First-principles data

Calculations on cubic ordered Ba$_{0.5}$Sr$_{0.5}$Y$_{2}$O$_{4}$ [F$\bar{4}$3m] with GAM yield a m$_{h}$* (harmonic average over directions) of 1.696 m_e, a polycrystalline shear modulus in the Voigt-Reuss-Hill approximation of 37.09 GPa, a Young's modulus (Voigt–Reuss–Hill average) of 99.16 GPa, a maximum zone-centre phonon frequency ω$_{max}$ of the modelled cell of 540.6 cm^-1, an energy relative to the composition-weighted average of BaY$_{2}$O$_{4}$ and SrY$_{2}$O$_{4}$ in their Fd$\bar{3}$m forms of 2.675 meV/atom and a polycrystalline Poisson's ratio ν (Hill average) of 0.337.
Calculations on monoclinic TeS$_{2}$ [C2] (at 4 GPa) with r2SCAN+rVV10 yield a longest S bond length in the first coordination shell of 2.076 Å and a volume change of -15.12 %.
With HISS, we obtain for orthorhombic CaSe$_{2}$ [Cmcm] (remark: doubtful) a calculated E$_{g}$ of 0.5 eV.
Calculations on monoclinic TiRu$_{2}$Al$_{3}$ [Pm] with PET-MAD-S 1.6 (machine-learned potential) yield a B$_{0}$ of 139 GPa.
Calculations on cubic NbIrTiAl [F$\bar{4}$3m] with DFT-HSE06 (remark: not the ground state) yield a V/N of 16 Å³/atom.
With DFT-r2SCAN, we obtain for monoclinic BaSrPtBr [P2$_{1}$/m] a mean distance d$_{avg}$ of the 6 nearest atoms from the Br site of 3.454 Å.
Calculations on tetragonal MgYZn$_{2}$In [I$\bar{4}$m2] with AM05 (remark: without LO-TO splitting) yield an ω$_{max}$(Γ) of 286 cm^-1.
With DFT-PBEsol, we obtain for tetragonal AgMn$_{2}$GaTe$_{4}$ [I$\bar{4}$2m] (on the lattice of AgMn2InTe4) a lowest zone-centre optic mode frequency (negative when imaginary) of 41.07 cm^-1.
With DFT-HSE06, we obtain for CsZnTlF4 [I4mm] (+3% uniaxial strain along [001], other dimensions held) a calculated E$_{g}$ of 5.4 eV.
With DFT-r2SCAN, we obtain for orthorhombic Zr$_{3}$NiO [Cmcm] (-0.75% biaxial strain in the (010) plane) a lowest zone-centre optic mode frequency (negative when imaginary) of 88.10 cm^-1.
Measurements on TeO3 (R-3c) find a volume of 11.35 Å³/atom (diffraction). With PBEsol+D3(BJ), we obtain for beta-TeO$_{3}$ a V/N of 11 Å³/atom.
With HISS, we obtain for tetragonal SrTiPt$_{2}$Ga [I$\bar{4}$m2] (-1.5% biaxial strain in the (001) plane) an electronic DOS in a window of about ±0.2 eV centered on the Fermi energy of 0.683 states/eV per atom, an E(ε) − E(0) of 3.473 meV/atom and a mean in-plane stress (negative in compression) of -1.721 GPa.